Calculated properties

HSEsol run on layered lithium cobalt dioxide (R-3m) finished: atomic volume = 7.7 A^3/atom [lab value: volume 8.06 Å³/atom (diffraction)]
G0W0 from HSE06 run on cadmium dichloride (R-3m), structure relaxed with r2SCAN+rVV10 finished: computed direct band gap = 6.43 eV [lab value: band gap 6.4 eV (single crystal, near-normal-incidence reflectance)]